Computed values

r²SCAN+SOC predicts that WFe2 [Fd-3m] has a density of states within about 0.2 eV of the Fermi level of 0.962 states/eV per atom, a largest spin moment on one atom of 2.486 μB and a largest orbital moment on one atom, in size of 0.081 μB.
GGA-PBEsol gives Ca2PdNiZn [Imm2, #44] (at p = 20 GPa) a volume of 16 Å³/atom.
rVV10 gives ZrSn2Se6 [C2/m] (on the lattice of ZrSn2S6) a lowest optical phonon at the zone centre (negative if imaginary) of 19.67 cm⁻¹.
HSE06+D3(BJ) gives Zr3S5Te [P3m1] (+3% uniaxial strain along [11-20]) a volume of 23 Å³/atom.
PET-MAD-S 1.6 (machine-learned potential) gives Au2ZnGeS4 [I-4, #82] a volume of 21 Å³/atom.
HSE predicts that TaIr [P4/mmm] has a lowest optical phonon at the zone centre (negative if imaginary) of 125.8 cm⁻¹.
MACE-MPA-0 (machine-learned potential) gives TiMo5 [P2/m, #10] a volume of 16 Å³/atom.
HSE12s gives Ti2FeIr2PdAl2 [P-4m2, #115] ((001)-plane biaxial strain: +1%) (remark: doubtful) a volume of 14 Å³/atom.
GGA-PBEsol predicts that AlB2-type chromium diboride [P6/mmm, #191] ((11-20)-plane biaxial strain: +0.75%) has a density of states within about 0.2 eV of the Fermi level of 0.860 states/eV per atom, a mean Fermi velocity of 2.642 10⁵ m/s, a spin polarisation near the Fermi level of 57.23 %, a largest spin moment on one atom of 0.629 μB, an energy relative to the unstrained cell of 1.362 meV/atom and a mean in-plane stress, positive in tension of 3.454 GPa. Experimentally, unstrained CrB2 (hexagonal C32 (AlB2-type), P6/mmm) has an ordered moment of 0.5 μB (single crystal, for Cr, neutron scattering).
PET-OMat-S (machine-learned potential) predicts that LaPtNiGa [R3m] has a bulk modulus of 86 GPa.
rev-vdW-DF2 gives HfTi2Ru3Al6 [Imm2, #44] (remark: doubtful: it includes the strain energy of another functional's geometry) an energy of formation of -0.5 eV/atom.
GGA-PBEsol predicts that TiIr2Au [P4/mmm] has a bulk modulus of 276 GPa.
GGA-PBEsol predicts that RbNaTeBr6 [P312, #149] has an energy of formation of -1.1 eV/atom.
rSCAN gives ordered Ge0.3Si0.7 [R3m, #160] a calculated smallest direct gap of 1.437 eV.
HSE12s predicts that epsilon-Fe2N-type ditungsten carbide has a volume of 12 Å³/atom.
r²SCAN gives Hf2MoC3 [C2/m] a density of states within about 0.4 eV of the Fermi level of 0.224 states/eV per atom and a highest zone-centre vibration of the computed cell of 694.9 cm⁻¹.
PET-OMat-S (machine-learned potential) predicts that AgCuGa2O4 [P-6m2] (-1.2% biaxial strain in the (0001) plane) has a volume of 12 Å³/atom.
r²SCAN gives chalcopyrite copper indium diselenide [I-42d, #122] (at p = 4 GPa) a lowest optical phonon at the zone centre (negative if imaginary) of 50.62 cm⁻¹, a mean lattice thermal conductivity at 300 K of 7.248 W/(m K), a lattice thermal conductivity across the c axis at 300 K of 7.242 W/(m K), a lattice thermal conductivity along the c axis at 300 K of 7.261 W/(m K) and a mean lattice thermal conductivity at 300 K with a single isotope of each element of 7.324 W/(m K). When CuInSe2 (I-42d) at ambient pressure is measured, the thermal conductivity is 0.086 W/(cm K) (273 K). When CuInSe2 (chalcopyrite, I-42d) at ambient pressure is measured, the thermal conductivity is 0.086 W/(cm K) and the thermal conductivity is 3.7 W/(m K) (300 K).
GGA-PBEsol predicts that AcLuO3 [Cm] has a long-wavelength refractive index (mean over directions) of 2.158.
MACE-MPA-0+D3(BJ) (machine-learned potential) gives Cu2CdSiTe3S [Cm, #8] an energy of formation of -0.2 eV/atom.
GGA-PBEsol gives CsRbCaCl4 [I4mm] (-2.4% biaxial strain in the (001) plane) (remark: without LO-TO splitting) a top optical phonon of 337 cm-1.
r²SCAN gives InGa3PSb3 [P3m1, #156] (uniaxially strained by -1% along [0001]) an energy relative to the unstrained cell of 1.052 meV/atom and a uniaxial stress, positive in tension of -1.192 GPa.
DFT-LDA predicts that Ti2PtNiAl2 [P-6m2, #187] has a density of states within about 0.2 eV of the Fermi level of 0.802 states/eV per atom.
PET-MAD-S 1.6 (machine-learned potential) gives ordered Ga0.75Al0.25As [Pmm2, #25] an energy of formation of -0.5 eV/atom.